Formula & Space group & System & Functional & Remark & net magnetization [μ_B/atom] & observed \\
\hline
Ni$_3$Cu$_4$ & No. 139 & - & WC & - & 0.11 & - \\
FeCoPt & No. 156 & using the FeCoNi cell parameters & LDA & - & 0.90 & - \\
NaFe$_4$BiO$_8$ & No. 160 & - & PBE & not the ground state & 1.00 & - \\
Lu2MoN2O2 & P-6m2 & - & SCAN & - & 0.14 & - \\
K$_3$VF$_7$ & No. 127 & - & r²SCAN & - & 0.09 & - \\
Li$_4$NbCo$_3$O$_8$ & No. 166 & - & r²SCAN & - & 0.62 & - \\
Co3Cu & P-6m2 & - & PBEsol & - & 1.24 & - \\
Nb$_4$VSe$_8$ & No. 194 & - & r2SCAN+D3(BJ) & - & 0.14 & - \\
MnO & No. 119 & (001) plane strained biaxially by -0.75% & PBE+U & - & 0.00 & - \\
CoPd3Ni2 & C2/m & -1.5% uniaxial strain along [001] & PBEsol & - & 0.72 & - \\
ScGd & No. 221 & - & PBEsol & not the ground state & 3.58 & - \\
CaAlMn2Bi4 & Pmm2 & - & LDA & - & 0.00 & - \\
ZrMn$_6$Al$_3$As$_3$ & No. 187 & - & WC & - & 0.88 & - \\
MgVHg$_6$ & No. 187 & - & PBEsol & - & 0.39 & - \\
Hf$_3$ZrCo$_2$ & No. 227 & - & PBE & - & 0.00 & - \\
MnFe2Si & Fm-3m & +2% uniaxial strain along [111] & r²SCAN & - & 0.75 & unstrained MnFe2Si (Fm-3m): saturation moment per atom = 0.55 μB (polycrystal, 3 K, vibrating sample magnetometry) \\
Sn$_2$VSiGe$_4$ & No. 6 & using the Sn$_2$PbSiGe$_4$ cell parameters & r²SCAN & - & 0.16 & - \\
Cd3MnTe4 & Pmm2 & +3% biaxial strain in the (001) plane & PBEsol & - & 0.00 & - \\
FeRhAsBi & No. 156 & - & PBE & not the ground state & 0.50 & - \\
TaNbCo$_4$ & No. 216 & FM ordering & PBEsol & doubtful & 0.09 & - \\
MnPtGa & No. 194 & - & TPSS & - & 1.13 & saturation moment per atom = 1.1 μB (single crystal, 2 K, SQUID-VSM magnetometry) \\
cubic VO & - & (110) plane strained biaxially by +1.5% & AM05 & - & 0.00 & - \\
Sr$_2$RhO$_2$S$_2$ & No. 44 & (001) plane strained biaxially by +3% & PBE & - & 0.12 & - \\
MnSb & No. 63 & - & LAK & - & 0.00 & MnSb (NiAs type, P63/mmc): saturation moment per atom = 1.76 μB \\